Calculated properties

Crystal & Space group & Case & Functional & Remark & Result & measured \\
\hline
MgZnO$_{2}$ & R$\bar{3}$m, rhombohedral & - & PBEsol & - & energy relative to the Cm structure -3.95 meV/atom & - \\
InGa$_{3}$P$_{4}$ & P$\bar{4}$m2, tetragonal & - & GW (G0W0@PBE) & - & calculated smallest direct gap 1.988 eV & - \\
Sc$_{2}$InAl$_{3}$N$_{6}$ & Cm, monoclinic & - & PBEsol & - & hole mass (harmonic mean over directions) 0.884 m_e & - \\
Na$_{2}$Zn & I4/mcm, tetragonal & - & PBE & - & lowest optical phonon at the zone centre (negative if imaginary) 55.98 cm⁻¹ & - \\
PbCdO$_{2}$ & P4mm, tetragonal & - & rev-vdW-DF2 & - & formation energy -1.0 eV per atom & - \\
Fe$_{2}$Co$_{3}$Ni$_{3}$ & P4mm, tetragonal & - & PBEsol & - & formation energy 0.0 eV per atom & - \\
MoCSi & I4mm, tetragonal & (001) biaxial strain, ε = -0.8% & PET-OMat-S (machine-learned potential) & - & energy relative to the unstrained cell 1.340 meV/atom; mean in-plane stress, positive in tension -1.220 GPa & - \\
K$_{4}$CdAsP & R3m, rhombohedral & - & PBEsol & - & lowest optical phonon at the zone centre (negative if imaginary) 43.87 cm⁻¹ & - \\
SnGe$_{2}$Te$_{3}$ & I4/mmm, tetragonal & under an applied pressure of 1.5 GPa & r2SCAN & - & calculated band gap 0.0 eV & - \\
NaMnO$_{2}$ & P$\bar{1}$, triclinic & ε = +1% along [001], all other strain components zero & PET-OMat-S (machine-learned potential) & - & energy relative to the unstrained cell 0.617 meV/atom; uniaxial stress, positive in tension 1.700 GPa & - \\
HfTi$_{4}$N$_{5}$ & R$\bar{3}$m, rhombohedral & - & GFN1-xTB (tight binding) & - & volume 9 Å³ per atom & - \\
W$_{3}$Mo & P$\bar{1}$, triclinic & - & PW91 & - & density of states within about 0.4 eV of the Fermi level 0.533 states/eV per atom; energy relative to the P2/m order -1.262 meV/atom & - \\
LaGaAl$_{2}$O$_{6}$ & R3, rhombohedral & - & PBE & without LO-TO splitting & highest zone-center phonon 698 cm⁻¹ & - \\
SrPd & Cmcm, orthorhombic & - & PBE & - & formation energy -0.6 eV per atom & - \\
TiTaC2 & Pmmn & +1.6% uniaxial strain along [100] & r2SCAN & - & volume 11 Å³ per atom & - \\
Ba$_{2}$TaIrO$_{6}$ & P4/mmm, tetragonal & (001) biaxial strain, ε = +3% & r2SCAN & - & density of states within about 0.2 eV of the Fermi level 0.174 states/eV per atom; energy relative to the unstrained cell 28.04 meV/atom; mean in-plane stress, positive in tension 10.61 GPa & - \\
Hg$_{2}$CrO$_{4}$ & - & isolated sheet & AM05 & doubtful: it relaxed to a cell whose proportions differ from the given one's by over 8% & ionization energy 6.7 eV & - \\
orthorhombic FeSe & Cmme, orthorhombic & (001) biaxial strain, ε = +1.5% & r2SCAN+rVV10 & - & magnetic moment 0.0 μB per atom & - \\
La$_{3}$TiAl$_{2}$O$_{9}$ & P4/mmm, tetragonal & - & PBE & - & magnetic moment 0.0 μB per atom & - \\
Y$_{3}$ReB$_{7}$ & Cmcm, orthorhombic & (001)-plane biaxial strain: -2.4%, cell clamped out of plane & PBEsol & doubtful & density of states within about 0.4 eV of the Fermi level 0.285 states/eV per atom & - \\
SiSe$_{2}$ & I$\bar{4}$2d, tetragonal & - & PET-OMat-S (machine-learned potential) & - & shear modulus (Hill average) 12.70 GPa; Young's modulus (Hill average) 30.99 GPa; elastic constant C11 37.96 GPa; elastic constant C12 -2.20 GPa; elastic constant C13 17.28 GPa; elastic constant C33 30.77 GPa & - \\
CdHgTe$_{2}$ & P4/mmm, tetragonal & +1.5% uniaxial deformation along [001] & PBE & - & density of states within about 0.2 eV of the Fermi level 0.465 states/eV per atom & - \\
Zr2SSe2Te & P3m1 & -1% uniaxial strain along [1-100] & r2SCAN+rVV10 & - & calculated band gap 0.0 eV & - \\
B2 AuCd & Pm-3m & - & r2SCAN & - & density of states within about 0.2 eV of the Fermi level 0.233 states/eV per atom; mean Fermi velocity 15.79 10⁵ m/s & - \\
Sn$_{2}$ZrTiO$_{6}$ & P4mm, tetragonal & - & HSE06 & - & calculated smallest direct gap 2.816 eV & - \\
Ba$_{2}$FeNbO$_{6}$ & P4/mmm, tetragonal & +3.6% uniaxial deformation along [001] & PBEsol & not the ground state & magnetic moment 0.4 μB per atom & - \\
simple cubic Sb & - & - & r2SCAN & - & volume 29 Å³ per atom & volume = 31.55 Å³/atom (diffraction) \\
Ni4SiGe3 & Pm & +3% biaxial strain in the (010) plane, other dimensions held & PBE & - & mean distance to the nearest neighbour 2.375 Å; shortest distance from Si to its first shell of neighbours 2.309 Å; longest distance from Si to its first shell of neighbours 2.504 Å & - \\
TiWCN & R3m, rhombohedral & - & PET-OMAD-S (machine-learned potential) & without LO-TO splitting & highest zone-center phonon 720 cm⁻¹ & - \\
Rb$_{2}$Pd$_{3}$Te$_{4}$ & Fddd, orthorhombic & - & PET-MAD-S 1.6 (machine-learned potential) & - & bulk modulus 16 GPa & - \\
GeSi$_{2}$ & I$\bar{4}$m2, tetragonal & (001) biaxial strain, ε = +1% & PBEsol & - & calculated smallest direct gap 0.374 eV & - \\
pyrochlore Y2Hf2O7 & Fd-3m & - & PET-OMat-S (machine-learned potential) & - & volume 13 Å³ per atom & - \\